{"formula": "Si2CGe", "sg": "P3m1", "case": "neutral Si vacancy (site 5 of 6), 36-atom cell", "xc": "DFT (LDA)", "density of states within about 0.4 eV of the Fermi level [states/eV per atom]": 0.254}
{"formula": "Si3Ge", "sg": "P-4m2, #115", "xc": "MACE-MPA-0 (machine-learned potential)", "highest zone-centre vibration of the computed cell [cm⁻¹]": 397.0, "energy of mixing from Ge and Si in the Fd-3m structure [meV/atom]": 13.41}
{"formula": "rock-salt PbSe", "sg": "Fm-3m", "xc": "SCAN", "volume [Å³/atom]": 29.1, "measured": "volume = 28.45 Å³/atom (120 K, diffraction)"}
{"formula": "antifluorite Mg2Ge", "sg": "Fm-3m", "case": "(111) surface, 7.3 Å film", "xc": "PW91", "electron affinity [eV]": 2.66}